Simulation summary

Compound; Space group; System; Functional; Remark; Volume [Å³ per atom]; measured
hafnium tantalum carbide Hf3TaC4; R-3m; -; PET-OMat-S (machine-learned potential); -; 12; -
HfMo5CN5; P3m1; -4.5% biaxial strain in the (11-20) plane; PET-OMAD-S (machine-learned potential); -; 10; -
tin titanium carbide SnTiC2; R-3m; -2.4% biaxial strain in the (0001) plane; DFT-PBE; -; 12; -
manganese oxide Mn6O; P-31m; +1% uniaxial strain along [0001]; CHGNet 0.3.0 (machine-learned potential); doubtful: it relaxed to a cell whose proportions differ from the given one's by over 8%; 10; -
LiRuZn2 intermetallic; Fm-3m; -; PET-OMAD-S (machine-learned potential); -; 13; -
LiInNCl; R3m; -; DFT (LDA); -; 15; -
stishovite (silica); P42/mnm; -; DFT-PBE; -; 8; volume 7.75 Å³/atom (diffraction)
LaLuO3; P3m1; +1.5% biaxial strain in the (0001) plane; r2SCAN+rVV10; -; 14; -
lithium vanadium oxide LiV2O5; Pnma; -; DFT-r2SCAN; -; 12; volume 11.66 Å³/atom (diffraction)
scandium (Sc); R-3m; +1% biaxial strain in the (0001) plane; DFT-PBEsol; -; 24; unstrained Sc (P63/mmc): volume 25.00 Å³/atom (diffraction)
titanium (Ti); Im-3m; -; DFT-PBE; -; 17; volume 17.68 Å³/atom (298 K, diffraction)
rubidium iron oxide RbFe11O17; R3m; -; PBE+U; -; 13; -
yttrium nickel germanide YNi2Ge2; I4/mmm; -; DFT-PBE; -; 16; -
ZnAl2 intermetallic; P-3m1; -; DFT-r2SCAN; doubtful: the k-mesh, or the interpolation on it, may be too coarse; 16; -
lithium niobium copper oxide Li4NbCu3O8; C2/m; +1.5% biaxial strain in the (001) plane; MACE-MPA-0 (machine-learned potential); -; 10; -
Ag2ClBr; R-3m; +3% biaxial strain in the (0001) plane; DFT-PBE; -; 24; -
Sn2SiGe3; P3m1; +1% biaxial strain in the (0001) plane; PET-MAD-S 1.6 (machine-learned potential); -; 27; -
ordered HgS0.5Te0.5; P3m1; -; DFT-PBEsol; -; 30; -
sodium lutetium titanium oxide NaLuTi2O6; Amm2; at 2.5 GPa; CHGNet 0.3.0 (machine-learned potential); -; 12; -
Ta3NbCo8; R3m; -; PET-OMat-S (machine-learned potential); -; 13; -
Hf4CN3; Cmmm; -0.5% biaxial strain in the (001) plane; DFT-PBE; -; 12; -
ordered YSc0.5In0.5N2; P2/m; -; DFT (LDA); -; 13; -
silver(II) oxide (AgO); P42/mmc; -; DFT (LDA); -; 14; AgO (C2/c): volume 13.33 Å³/atom (diffraction)
ordered Ge0.5Si2.5N4; Pm; +1% biaxial strain in the (010) plane; DFT-PBEsol; -; 11; -